First-principles data

ScAlP2 (P3m1, no. 156) by HSE => calculated E_g^dir 2.710 eV
GeO, sheet by LDA => calculated E_g^dir 2.059 eV
α-lithium nitride by PBEsol+D3(BJ) => calculated E_g^dir 1.291 eV
Sc2Ge2Te5 (P-3m1, no. 164), under uniaxial strain of -1.2% in the [11-20] direction by HSEsol => calculated E_g^dir 1.014 eV
Al2PSb (P3m1, no. 156) by r²SCAN => calculated E_g^dir 0.710 eV
CdSc2Se4, ultrathin sheet by HSE => calculated E_g^dir 2.198 eV
GaBNAs (P-6m2, no. 187) by HSE06+D3(BJ) => calculated E_g^dir 0.485 eV
titanium dioxide-II (Pbcn, no. 60) by PBEsol0 => calculated E_g^dir 4.869 eV [lab value: TiO2 (anatase, I41/amd): smallest direct gap = 3.5 eV]
β-stannous fluoride, under uniaxial strain of -2% in the [100] direction by HSE06@PBE => calculated E_g^dir 4.854 eV
calcite-type indium borate (R-3c, no. 167) by r²SCAN => calculated E_g^dir 3.680 eV
half-Heusler YPdBi (F-43m) by GGA-PBE (remark: doubtful: the gap is so narrow that the bands may be crossed or inverted) => calculated E_g^dir 0.063 eV [lab value: band gap = 0.1 eV (4.6 K, scanning tunnelling spectroscopy)]
ScAlIn2O6 (R3, no. 146), ε = -4.5% along [0001], all other strain components zero by PBEsol0 => calculated E_g^dir 4.994 eV
Li2O (Pn-3m) by WC => calculated E_g^dir 3.006 eV
CdSnO2 (P4/nmm, no. 129), constrained to the MgSnO2 lattice by PBE+D3(BJ) => calculated E_g^dir 0.896 eV
HfSiC2 (P3m1) by HSE => calculated E_g^dir 1.417 eV
Ge2Sc2S5, ultrathin sheet by r²SCAN => calculated E_g^dir 1.170 eV
tungsten(VI) oxide (Pm-3m, no. 221), under uniaxial strain of -3% in the [110] direction by GW (G0W0@PBE) => calculated E_g^dir 1.946 eV [lab value: unstrained WO3 (P21/c): smallest direct gap = 3.5 eV (direct optical gap, photoelectrochemical)]
NaCaLaI6 (P312) by AM05 => calculated E_g^dir 2.880 eV
h-BN (P63/mmc), -2% uniaxial strain along [1-100] by HSE06@PBE => calculated E_g^dir 4.908 eV [lab value: BN (hexagonal (h-BN), P63/mmc): smallest direct gap = 6.4 eV (film, 300 K, photocurrent spectroscopy)]
Ga2TeSe (R3m), +2.25% uniaxial strain along [1-100] by LDA => calculated E_g^dir 0.249 eV [lab value: GaTe0.5Se0.5 (alloy, monoclinic, C2/m): band gap = 1.8 eV (nanostructure, photoluminescence)]
PbCd4S4Se (I-4m2) by r²SCAN => calculated E_g^dir 1.578 eV
SrTi2GeO6 (P4/mmm, no. 123), constrained to the SrTi2SnO6 lattice by LDA => calculated E_g^dir 2.017 eV
AlGaN2 (P3m1, no. 156) by HSE06@PBE => calculated E_g^dir 4.232 eV
InHF2 (P4/mmm, no. 123), +1.5% equibiaxial strain in (001) by GW (G0W0@PBE) => calculated E_g^dir 4.245 eV
SnPtS4, ultrathin sheet by GGA-PBE => calculated E_g^dir 1.794 eV
rubidium hexafluorotitanate (P-3m1, no. 164) by HSE03 => calculated E_g^dir 6.657 eV
R8 silicon (R-3, no. 148), under uniaxial strain of -0.5% in the [0001] direction by SCC-DFTB (tight binding) => calculated E_g^dir 0.859 eV [lab value: unstrained Si (diamond, Fd-3m): smallest direct gap = 3.4 eV (approximate)]
WMoTe4 (P-6m2) by GW (G0W0@PBEsol) => calculated E_g^dir 1.271 eV
SiGe2N4 (P21/m, no. 11), +1% equibiaxial strain in (001) by HSE06@PBE => calculated E_g^dir 4.408 eV
CdZn3S2Te2 (Cmm2, no. 35), +1% equibiaxial strain in (010) by HSE06@PBE => calculated E_g^dir 1.520 eV
CuAu-I GaAlAs2 by GW (G0W0@PBE) => calculated E_g^dir 1.931 eV
STO (P4mm, no. 99) by GW (G0W0@PBE) => calculated E_g^dir 3.767 eV [lab value: SrTiO3 (cubic perovskite): smallest direct gap = 3.75 eV (Γ-Γ)]